Crystal & Symmetry & System & Method & Remark & Calculated band gap [eV] & expt. \\
\hline
CdFeO4 & P2/c & - & DFT-HSE06 & - & 1.29 & - \\
hexagonal Ga3Y10Te3 & P-62m, hexagonal & - & r²SCAN+rVV10 & - & 0.00 & - \\
cubic PrNaTe2 & Fd-3m, cubic & - & DFT-HSE06 & 4f levels left out & 1.63 & - \\
rhombohedral Mn3Ag4O8 & R32, rhombohedral & - & DFT-HSE06 & - & 2.08 & - \\
rhombohedral Cu3Ca2SbO6 & R-3c, rhombohedral & - & DFT-r2SCAN & - & 1.74 & - \\
tetragonal IrFe3La4Si4 & P-4m2, tetragonal & - & DFT-r2SCAN & - & 0.00 & - \\
hexagonal PtO2 & P6_3mc, hexagonal & - & HSE06+D3 & - & 3.18 & PtO2 (P-3m1): band gap 1.8 eV (nanostructure, quoted from Jin et al.) \\
monoclinic Nb2LiO5 & P2_1/c, monoclinic & - & r²SCANh & - & 1.01 & - \\
Sc2Ge2O7 & P21/c & - & DFT-HSE06 & - & 6.12 & - \\
orthorhombic SnRb2O2 & P2_12_12_1, orthorhombic & - & DFT-r2SCAN & - & 2.54 & - \\
rhombohedral In4HgP4S & R3m, rhombohedral & - & DFT-HSE06 & - & 1.13 & - \\
Dy2MgS4 & Fd-3m & - & DFT-HSE06 & 4f levels left out & 2.70 & Dy2MgS4 (monoclinic): band gap 2.38 eV (single crystal) \\
rhombohedral La2SeF4 & R-3m, rhombohedral & - & HSE06+D3 & - & 4.32 & - \\
tetragonal Y2Ge2O7 & P4_32_12, tetragonal & - & DD-r²SCANH with spin-orbit coupling & - & 7.32 & - \\
NaBaTeF & P4/nmm & start: r²SCAN & GW (G0W0 from r²SCAN) & - & 4.48 & - \\
rhombohedral Er4Ba3O9 & R32, rhombohedral & - & r²SCANh & 4f levels left out & 4.63 & - \\
orthorhombic ZnBaCl4 & Pnna, orthorhombic & - & DFT-HSE06 & - & 6.17 & - \\
rhombohedral BaPbB2O6 & R-3, rhombohedral & - & DFT-HSE06 & - & 3.55 & - \\
trigonal Bi2Mn2Ca & P-3m1, trigonal & - & DFT-r2SCAN & - & 0.51 & - \\
Ga3AlO6 & P-1 & - & DFT-r2SCAN & - & 3.48 & Al0.5Ga1.5O3 (alloy, monoclinic beta, C2/m): band gap 5.15 eV (film, XPS energy loss onset) \\
NaGaO2 & Pna21 & - & DFT-r2SCAN & - & 3.53 & - \\
AgGaTe2 & I-42d & - & HSEsol & - & 1.21 & band gap 1.32 eV (chalcopyrite, 300 K) \\
Lu2WO6 & P2/c & - & DFT-r2SCAN & - & 3.54 & - \\
tetragonal CdHg4Se5 & I-4m2, tetragonal & - & HSEsol & - & 0.00 & - \\